PBEsol gives trigonal MgCdSSe (#156) a volume of 25.4 Å³/atom.
MACE-MPA-0 (machine-learned potential) gives orthorhombic TaMo3 (#71) a volume of 16.3 Å³/atom.
PBEsol gives tetragonal VReAs (#129) a volume of 15.1 Å³/atom.
PBEsol gives rhombohedral FrLuSe2 (#166) a volume of 30.8 Å³/atom.
BEEF-vdW gives trigonal MgHgZn2Te4 (#156) a volume of 33.4 Å³/atom.
PBEsol predicts that tetragonal PdGa2 (#140) has a volume of 16.1 Å³/atom.
r²SCAN gives Hf4SiP (I422) a volume of 18.0 Å³/atom.
HSE06 predicts that MgRu2B2 (P4/mbm) has a volume of 10.4 Å³/atom.
r²SCAN gives Mg4Zn3In (P4/mmm) a volume of 18.8 Å³/atom.
AM05 predicts that orthorhombic Ta3W5 (#25) has a volume of 16.6 Å³/atom.
PET-OMAD-S (machine-learned potential) gives monoclinic NaLiSrBr4 (#8) (P = 4 GPa) a volume of 25.1 Å³/atom.
r²SCAN predicts that monoclinic Al2Si2SO5 (#8) has a volume of 11.8 Å³/atom.
LDA gives Te4Sb3AsBr4 (Cm) a volume of 30.3 Å³/atom.
HSEsol gives rhombohedral Ag2InSnSb2 (#160) (-0.75% [0001] uniaxial strain) a volume of 24.8 Å³/atom.
BEEF-vdW predicts that rhombohedral Cd3Zn2S4Se (#160) (-1% [11-20] uniaxial strain) has a volume of 24.7 Å³/atom.
GFN1-xTB (tight binding) predicts that 2H-SiC (P63mc) (+1.5% biaxial strain in the (11-20) plane) has a volume of 11.6 Å³/atom. When unstrained SiC (P63mc) is measured, the volume is 10.34 Å³/atom (diffraction).